Formula  Space group  Functional  Mean atomic volume [Å^3/atom]  measured
Sr2AuO3  C2/m  DFT (r2SCAN)  16  -
3R-CuAlO2  -  DFT (PBEsol)  10  volume = 10.04 Å³/atom (diffraction)
LaSc3Se6  P21/m  DFT (r2SCAN)  24  -
TlBaBiTeO6  P4/nmm  r2SCAN+rVV10  15  -